First-principles data

With DFT-PBEsol, we obtain for CuB2O4 (C2/c) (remark: not the ground state) an atomic volume of 8 Å^3/atom. Experiment gives CuB2O4 (I-42d) a volume of 8.82 Å³/atom (diffraction). With DFT-r2SCAN, we obtain for rhombohedral CdZrN2 (R-3m, #166) a calculated density of 7.465 g/cm^3, a ⟨dNN⟩ of 2.292 Å, a unit-cell parameter a of 3.319 Å, a unit-cell parameter c of 16.21 Å and an average nearest-neighbor distance at the 6-coordinate Zr site of 2.235 Å. Calculations on rhombohedral Zn3Al2O6 (R3m, #160) with DFT-PBEsol yield a bulk modulus K of 177 GPa. Calculations on Sr4Ga6O12Te (I-43m) with LC-ωPBE yield a lowest ω_opt(Γ) (< 0 if imaginary) of -28.23 cm⁻¹. Calculations on orthorhombic V5Pd (Cmmm, #65) (under uniaxial strain of -1.5% in the [001] direction) with WC yield a N(E) within ~0.2 eV of EF of 0.898 states/eV per atom. With TASK, we obtain for MnSiO3 (Pmma) (on the lattice of CuSiO3) a largest atomic spin magnetic moment of 4.590 Bohr magnetons. With TASK, we obtain for monoclinic LaNbS4 (P2/c, #13) a computed band gap Eg of 1.5 eV. Calculations on tetragonal Ca2SbH (P4/nmm, #129) with TASK yield a computed lowest direct bandgap of 2.226 eV. Calculations on rhombohedral Y2Rh3Al (R-3m, #166) with DFT-r2SCAN yield a ρ(300 K) of 20 μΩ-cm. With BEEF-vdW, we obtain for monoclinic tellurium dioxide (C2, #5) (pressurized to 4.5 GPa) a computed lowest direct bandgap of 3.017 eV. When TeO2 (alpha-TeO2 (paratellurite), P41212) at ambient pressure is measured, the smallest direct gap is 3.79 eV (powder, diffuse reflectance spectroscopy). Calculations on trigonal Mg2STe (P3m1, #156) (under biaxial strain of +1.5% in the (0001) plane) with DFT-HSE06 (remark: without LO-TO splitting) yield a highest optical phonon frequency at Γ of 343 cm⁻¹. Calculations on ScSb (P63/mmc) with r²SCAN+rVV10 yield a N(E) within ~0.2 eV of EF of 0.189 states/eV per atom and an average vF of 5.018 10⁵ m/s.